* K2ZnOsO6 (space group Fm-3m): r2SCAN D_calc 5.77 g cm⁻³, energy above the convex hull of competing phases 64 meV atom⁻¹, cohesive energy Ec 4.30 eV/atom
* LuTlS2 (space group R-3m, #166): r2SCAN D_calc 7.35 g cm⁻³, energy above the convex hull of competing phases -36 meV atom⁻¹, cohesive energy Ec 4.76 eV/atom
* Ga2GeS5 (space group Cm): r2SCAN D_calc 3.50 g cm⁻³, energy above the convex hull of competing phases 151 meV atom⁻¹
* B8 AlAs: linear response in PBEsol λ 0.42
* Na2W2O7 (space group P-1): HSE06 calculated VBM–CBM gap 5.13 eV
* Rb3GeO3 (space group C2/m, #12): r2SCAN volume per atom 20.7 Å³ per atom
* Al3Ga5Sr4O16 (space group P1, #1): r2SCAN, averaged at 300 K direction-averaged hole mass 11.96 m_e
* SbCl2F (space group P-1): HSE06 calculated VBM–CBM gap 4.53 eV
* GaKCl4 (space group Pnna, #52): r2SCAN volume per atom 29.3 Å³ per atom; vs lab value: GaKCl4 (P21/c): volume 29.23 Å³/atom (297 K, diffraction)
* MnTlIO6 (space group P312, #149): r2SCAN+U volume per atom 15.4 Å³ per atom
* NaScTi2O6 (space group Pmc21): HSE06, of the electrons alone, at long wavelengths birefringence Δn 0.021, n 2.226
* ThIr2Ge2 (space group I4/mmm): r2SCAN magnetization M 0.00 μB/atom